Calculated properties

* beta-Be3N2: DFT (LDA) cell volume per atom 6.6 Å³/atom; vs measured: Be3N2 (Ia-3): volume 6.75 Å³/atom (diffraction)
* TiCoAgCu (P4mm), at 4 GPa: DFT (r2SCAN) cell volume per atom 13.4 Å³/atom
* MgZrRu4 (F-43m): DFT (r2SCAN) cell volume per atom 16.0 Å³/atom
* CdHgSTe (R3m): hybrid DFT (HSE06) cell volume per atom 30.3 Å³/atom
* BaCdOSe (P63mc), +0.75% biaxial strain in the (0001) plane: r2SCAN+D4 cell volume per atom 25.3 Å³/atom
* Ba2MnTeO6 (Fm-3m), +1.5% biaxial strain in the (001) plane: DFT-PBEsol (remark: not the ground state) cell volume per atom 13.8 Å³/atom; vs measured: unstrained Ba2MnTeO6 (Fm-3m): volume 13.91 Å³/atom (diffraction)
* Au2AgZn (P4/mmm), at 8 GPa: HISS cell volume per atom 15.7 Å³/atom
* ScPd2Zn2 (P-3m1): SCAN+rVV10 (remark: doubtful: the cell isn't fully relaxed) cell volume per atom 17.1 Å³/atom
* BaMn2Bi2 (I4/mmm), at 1.5 GPa: DFT (r2SCAN) cell volume per atom 28.9 Å³/atom
* zinc blende InBi: DFT (LDA) cell volume per atom 37.0 Å³/atom; vs measured: InBi (P4/nmm): volume 29.88 Å³/atom (diffraction)
* GaSb4P2As3 (I-4m2): r2SCAN+rVV10 cell volume per atom 27.5 Å³/atom
* CuAl (Pm-3m), +2.4% biaxial strain in the (001) plane: DFT-PBEsol cell volume per atom 13.0 Å³/atom; vs measured: unstrained CuAl (C2/m): volume 14.03 Å³/atom (diffraction)